First-principles data

Compound	Space group	Case	Method	Remark	Result	expt.
Hg₂Zn₅Se₇	I4̄m2	-	HSE12s+SOC	-	theoretical bandgap 1.16 eV	-
Fe4N3	I4/mmm	spins ferromagnetic	GGA-PBEsol	-	average volume per atom 8.5 Å^3/atom	-
CsRbNaYCl₆	F4̄3m	-1.6% equibiaxial strain in (001)	GGA-PBEsol	-	strain energy per atom 2.930 meV per atom; average in-plane stress (tensile positive) -0.903 GPa	-
3R-Lu₂CCl₂	-	1 GPa	HSE06+D3	-	electron band mass 0.51 m_0	-
Sr₆CTeCl₆	P4/mmm	-	GGA-PBEsol	-	average volume per atom 30.4 Å^3/atom	-
ordered CdS₀.₄Se₀.₆	I4/mmm	uniaxial strain ∥ [001]: -2.4%	GGA-PBEsol	-	density of states N(E) averaged over approximately EF ± 0.2 eV 0.255 states/eV per atom; strain energy per atom 4.814 meV per atom; stress along the uniaxial loading direction (positive for tension) -2.916 GPa	-
ordered Ga₀.₇₅Al₀.₂₅N	P3m1	-	GLLB-SC	-	harmonic mean of the directional hole effective masses 0.683 m_0	-
Nb3AlN	Cmcm	-	HSEsol	-	theoretical bandgap 0.00 eV	-
Cu2MnZrS4	Fmm2	-	r2SCAN meta-GGA	-	heat of formation -1.02 eV/atom	-
Ag₆SeO₆	R3̄	-	HSE06 hybrid DFT	doubtful: it relaxed to a cell whose proportions differ from the given one's by over 8%	average volume per atom 14.1 Å^3/atom	-
CeMnCuGe₂	I4̄m2	-	MACE-MPA-0 (machine-learned potential)	-	heat of formation -0.46 eV/atom	-
C₆H₁₅N₃O₇	P2₁	-	PET-OMat-S+D3(BJ) (machine-learned potential)	-	average volume per atom 8.6 Å^3/atom	volume = 8.83 Å³/atom (293 K, diffraction)
Sr₂NiI	P2₁/m	-	GGA-PBEsol	-	⟨dNN⟩ (Ni site, 9-fold coordination) 3.003 Å	-
Sr2MoO5	C2	on the lattice of Ca2MoO5	HSE06 hybrid DFT	-	average nearest-neighbor distance 1.946 Å; ⟨dNN⟩ (Sr site, 6-fold coordination) 2.422 Å	-
KSbBr₄	C2/m	-	r2SCAN meta-GGA	-	harmonic mean of the directional hole effective masses 0.947 m_0	-
ZrMnGe	I4/mmm	-	BEEF-vdW	-	density of states N(E) averaged over approximately EF ± 0.2 eV 0.736 states/eV per atom; spin polarization around the Fermi energy 5.35 %; highest spin moment of any atom 2.171 μB	-
Au2Al2SeS3	C2	-	HSEsol	-	electron band mass 0.35 m_0	-
C6H16O4P2	P-1	at 8 GPa	B1WC	-	theoretical minimum vertical band gap 5.548 eV	-
nickel disilicide (NiSi₂)	Fm3̄m	-0.75% equibiaxial strain in (001)	rSCAN	-	density of states N(E) averaged over approximately EF ± 0.2 eV 0.270 states/eV per atom; mean Fermi speed 7.137 10⁵ m/s	-
Ni3P-type Ta₃Ge	-	+1.5% equibiaxial strain in (001)	GGA-PBEsol	-	average volume per atom 17.3 Å^3/atom	-
TaGe	P6₃/mmc	-	TPSS	doubtful	mean Fermi speed 3.785 10⁵ m/s	-
BaVO₃	Cmmm	-	PET-OMAD-S (machine-learned potential)	-	average volume per atom 11.9 Å^3/atom	-
low quartz (silicon dioxide)	-	-	GGA-PBEsol	-	lowest q = 0 optical phonon frequency ν_opt (minus sign if imaginary) 121.4 cm⁻¹; ⟨ε∞⟩ 2.481; polarization-averaged long-wavelength refractive index 1.575; linear birefringence (e-ray index minus o-ray index) 0.010	electronic permittivity = 2.4 (α-quartz), refractive index = 1.553 (quartz, at 589.3 nm, 293 K), size of the birefringence = 0.009 (quartz (amethyst), single crystal)
FeRhPd₂	P4/mmm	-	r2SCAN meta-GGA	-	longitudinal sound speed in the polycrystalline material 5.388 km/s; polycrystalline transverse sound velocity 2.811 km/s; Debye temperature ΘD from the average sound velocity 387.1 K	-